CrB-type ZrAl (Cmcm): calculated and measured properties

Formation energy
- experiment: -85 kJ/mol, or -0.44 eV/atom (formation enthalpy)
- experiment: -106 kJ/mol, or -0.5493 eV/atom (formation enthalpy, Knudsen effusion)
- calculated, r²SCAN: -0.52 eV/atom
- calculated, r2SCAN+rVV10: -0.517 eV/atom
- calculated, PET-OMat-S (machine-learned potential): -0.468 eV/atom
- calculated, optB86b-vdW: -0.471 eV/atom
- calculated, GGA-PBE: -0.484 eV/atom
- calculated, LDA: -0.462 eV/atom
- calculated, GGA-PBEsol: -0.468 eV/atom